## cubic perovskite PbSnO3 [Pm-3m], at 5 GPa
r2SCAN results
lattice constant a: 4.039 Å
density: 9.426 g/cm³
mean distance to the nearest neighbour: 2.187 Å
shortest distance from Sn to its first shell of neighbours: 2.019 Å
longest distance from Sn to its first shell of neighbours: 2.019 Å
change in volume: -2.705 %
experimental value: PbSnO3 (phase not stated) at ambient pressure: density 8.1 g/cm³

## NaLiS2 [P63/mmc], +0.8% uniaxial strain along [1-100]
PBEsol results
lattice constant a: 4.153 Å
lattice constant c: 10.31 Å
density: 2.040 g/cm³
mean distance to the nearest neighbour: 2.425 Å
shortest distance from Li to its first shell of neighbours: 2.612 Å
longest distance from Li to its first shell of neighbours: 2.629 Å

## Er2NiAs2 [P63/mmc]
PBE results
lattice constant a: 4.077 Å
lattice constant c: 14.08 Å
experimental value: a = 4.083, c = 13.724 Å (powder, X-ray diffraction)

## CaCO3 (calcium carbonate) [#62], uniaxially strained by +1% along [001]
PBE results
lattice constant a: 6.639 Å
lattice constant b: 8.496 Å
lattice constant c: 4.588 Å
density: 2.569 g/cm³
mean distance to the nearest neighbour: 1.515 Å
shortest distance from Ca to its first shell of neighbours: 2.387 Å
experimental value: CaCO3 (Pnma): a = 5.743, b = 4.962, c = 7.969 Å (diffraction, on the paper's own axes); unstrained CaCO3 (aragonite, Pnma): density 2.929 g/cm³

## InScSiGeO7 [#1], biaxially strained by +1.2% in the (001) plane
PBEsol results
lattice constant a: 4.887 Å
lattice constant b: 5.502 Å
lattice constant c: 5.393 Å
density: 4.552 g/cm³
mean distance to the nearest neighbour: 1.762 Å
shortest distance from In to its first shell of neighbours: 2.074 Å

## Ti2PbBaO6 [#123], pressurized to 15 GPa
PBEsol results
lattice constant a: 3.858 Å
lattice constant c: 7.706 Å
density: 7.764 g/cm³
mean distance to the nearest neighbour: 2.082 Å
shortest distance from Ti to its first shell of neighbours: 1.907 Å
longest distance from Ti to its first shell of neighbours: 1.946 Å

## hexagonal nickel monoselenide, pressurized to 7.5 GPa
r2SCAN results
lattice constant a: 3.595 Å
lattice constant c: 5.149 Å
density: 7.932 g/cm³
mean distance to the nearest neighbour: 2.442 Å
shortest distance from Ni to its first shell of neighbours: 2.442 Å
longest distance from Ni to its first shell of neighbours: 2.574 Å
experimental value: NiSe (NiAs type (β), P63/mmc) at ambient pressure: a = 3.661, c = 5.356 Å (293 K, Ni-rich phase boundary, cooled from 550 °C, X-ray powder diffraction); NiSe (hexagonal, P63/mmc) at ambient pressure: density 7.2 g/cm³ (298 K)

## ordered Ge0.25Si0.75O2 [#12], pressurized to 4 GPa
PBEsol results
lattice constant a: 8.438 Å
lattice constant b: 5.459 Å
lattice constant c: 4.232 Å
density: 4.854 g/cm³
mean distance to the nearest neighbour: 1.774 Å
shortest distance from O to its first shell of neighbours: 1.759 Å

## ceria (ceric oxide) [#225]
LDA results
lattice constant a: 5.366 Å
density: 7.401 g/cm³
mean distance to the nearest neighbour: 2.323 Å
experimental value: a = 5.41 Å (fluorite, X-ray diffraction), density 7.216 g/cm³ (fluorite, 299 K, X-ray density)

## 8H-zinc monosulfide, biaxially strained by +2% in the (0001) plane
PBEsol results
lattice constant a: 3.863 Å
lattice constant c: 24.46 Å
density: 4.094 g/cm³
mean distance to the nearest neighbour: 2.328 Å
shortest distance from S to its first shell of neighbours: 2.326 Å
longest distance from S to its first shell of neighbours: 2.348 Å
experimental value: unstrained ZnS (8H, P63mc): a = 3.82, c = 24.96 Å; unstrained ZnS (phase not stated): density 4.079 g/cm³ (300 K)

## ordered GaAs0.75Sb0.25 [#8]
PBEsol results
lattice constant a: 15.16 Å
lattice constant b: 4.075 Å
lattice constant c: 7.049 Å
density: 5.385 g/cm³
mean distance to the nearest neighbour: 2.476 Å
β of the conventional cell: 117.7 °

## Mo4S3Te5 [Cm], -3.6% uniaxial strain along [010]
r²SCAN+rVV10 results
lattice constant a: 28.45 Å
lattice constant b: 3.276 Å
lattice constant c: 5.916 Å
density: 6.847 g/cm³
mean distance to the nearest neighbour: 2.527 Å
shortest distance from Te to its first shell of neighbours: 2.685 Å

## NbTa5N3 [#8]
r2SCAN results
lattice constant a: 5.290 Å
lattice constant b: 9.191 Å
lattice constant c: 4.944 Å
density: 14.36 g/cm³
mean distance to the nearest neighbour: 2.149 Å
β of the conventional cell: 90.03 °

## CrSSe [#10]
rev-vdW-DF2 results
remark: doubtful
lattice constant a: 5.417 Å
lattice constant b: 3.130 Å
lattice constant c: 6.145 Å
density: 5.198 g/cm³
mean distance to the nearest neighbour: 2.343 Å
β of the conventional cell: 91.69 °

## Ti3Pt3Ge2Si [I-4m2], +3% biaxial strain in the (001) plane
PBE results
lattice constant a: 4.337 Å
lattice constant c: 17.27 Å
density: 9.220 g/cm³
mean distance to the nearest neighbour: 2.594 Å
shortest distance from Ti to its first shell of neighbours: 2.574 Å
longest distance from Ti to its first shell of neighbours: 2.618 Å

## α-beryllium dichloride [#72], uniaxially strained by +3% along [001]
r²SCAN+D3(BJ) results
lattice constant a: 5.162 Å
lattice constant b: 9.557 Å
lattice constant c: 5.357 Å
density: 2.008 g/cm³
mean distance to the nearest neighbour: 2.037 Å
shortest distance from Be to its first shell of neighbours: 2.037 Å
experimental value: BeCl2 (Ibam): a = 5.285, b = 9.807, c = 5.227 Å (diffraction, on the paper's own axes); unstrained BeCl2 (α' (metastable, orthorhombic body-centred, SiS2 type), Ibam): density 1.899 g/cm³

## TaLi5O5 [#12]
PBE results
lattice constant a: 9.820 Å
lattice constant b: 4.019 Å
lattice constant c: 5.845 Å
density: 4.493 g/cm³
mean distance to the nearest neighbour: 1.975 Å
β of the conventional cell: 108.7 °

## TiSnC2 [#166], biaxially strained by -3.6% in the (0001) plane
PBEsol results
lattice constant a: 3.096 Å
lattice constant c: 15.90 Å
density: 7.195 g/cm³
mean distance to the nearest neighbour: 2.201 Å
shortest distance from C to its first shell of neighbours: 2.176 Å
longest distance from C to its first shell of neighbours: 2.276 Å

## Ba4P2FCl [C2/m], +0.5% biaxial strain in the (010) plane
PBEsol results
lattice constant a: 14.43 Å
lattice constant b: 4.526 Å
lattice constant c: 7.926 Å
density: 4.344 g/cm³
mean distance to the nearest neighbour: 3.139 Å
shortest distance from Ba to its first shell of neighbours: 3.120 Å

## Ni2Co2As3P [#25]
PBEsol results
lattice constant a: 3.518 Å
lattice constant b: 4.922 Å
lattice constant c: 6.065 Å
density: 7.764 g/cm³
mean distance to the nearest neighbour: 2.327 Å
shortest distance from Ni to its first shell of neighbours: 2.347 Å

## ZrHfSi3 [#9], biaxially strained by -1.2% in the (001) plane
r2SCAN results
lattice constant a: 5.430 Å
lattice constant b: 13.13 Å
lattice constant c: 5.241 Å
density: 7.316 g/cm³
mean distance to the nearest neighbour: 2.569 Å
shortest distance from Si to its first shell of neighbours: 2.451 Å

## rock-salt sodium fluoride [#225]
r2SCAN results
lattice constant a: 4.582 Å
density: 2.899 g/cm³
mean distance to the nearest neighbour: 2.291 Å
experimental value: a = 4.61 Å (rocksalt), density 2.79 g/cm³ (villiaumite, cubic)

## Ni3Te2 [#11]
PBEsol results
lattice constant a: 6.002 Å
lattice constant b: 3.740 Å
lattice constant c: 7.416 Å
density: 8.608 g/cm³
mean distance to the nearest neighbour: 2.503 Å
β of the conventional cell: 91.82 °
experimental value: a = 7.538, b = 3.793, c = 6.088 Å (database entry of the structure in J. Alloys Compd. 376, on the paper's own axes)

## Ge2SiN4 [#9], biaxially strained by -0.5% in the (001) plane
PBEsol results
lattice constant a: 6.721 Å
lattice constant b: 9.440 Å
lattice constant c: 5.813 Å
density: 5.056 g/cm³
mean distance to the nearest neighbour: 1.786 Å
shortest distance from Si to its first shell of neighbours: 1.745 Å

## Ga3InAs2Sb2 [#6], biaxially strained by -1% in the (001) plane
PBE results
lattice constant a: 7.417 Å
lattice constant b: 4.262 Å
lattice constant c: 7.526 Å
density: 5.304 g/cm³
mean distance to the nearest neighbour: 2.581 Å
shortest distance from Ga to its first shell of neighbours: 2.533 Å

## rock-salt lanthanum monoselenide
PBEsol results
lattice constant a: 6.019 Å
density: 6.637 g/cm³
mean distance to the nearest neighbour: 3.009 Å
experimental value: a = 6.066 Å (NaCl type)

## InScYN3 [#156]
PBEsol results
lattice constant a: 3.322 Å
lattice constant c: 7.950 Å
density: 6.353 g/cm³
mean distance to the nearest neighbour: 2.307 Å

## Na2CrGeO5 [P21212]
PBE+U results
lattice constant a: 6.496 Å
lattice constant b: 6.818 Å
lattice constant c: 5.252 Å

## GaCoNa2O4 [#164]
PBE results
lattice constant a: 2.975 Å
lattice constant c: 10.68 Å
density: 4.841 g/cm³
mean distance to the nearest neighbour: 2.093 Å
shortest distance from Co to its first shell of neighbours: 1.968 Å
longest distance from Co to its first shell of neighbours: 1.968 Å

## Al6P5N [#157], biaxially strained by +1.2% in the (0001) plane
PBEsol results
lattice constant a: 6.531 Å
lattice constant c: 6.054 Å
density: 2.456 g/cm³
mean distance to the nearest neighbour: 2.183 Å
shortest distance from N to its first shell of neighbours: 1.935 Å
longest distance from N to its first shell of neighbours: 1.966 Å

## B20 CoSi [P213]
PBEsol results
lattice constant a: 4.386 Å
density: 6.849 g/cm³
mean distance to the nearest neighbour: 2.298 Å
shortest distance from Co to its first shell of neighbours: 2.298 Å
longest distance from Co to its first shell of neighbours: 2.698 Å
experimental value: a = 4.447 Å (FeSi type (B20), X-ray diffraction), density 6.506 g/cm³ (FeSi type)

## Sr2RbAsI2 [#187]
PBEsol results
lattice constant a: 4.518 Å
lattice constant c: 12.95 Å
density: 4.275 g/cm³
mean distance to the nearest neighbour: 3.319 Å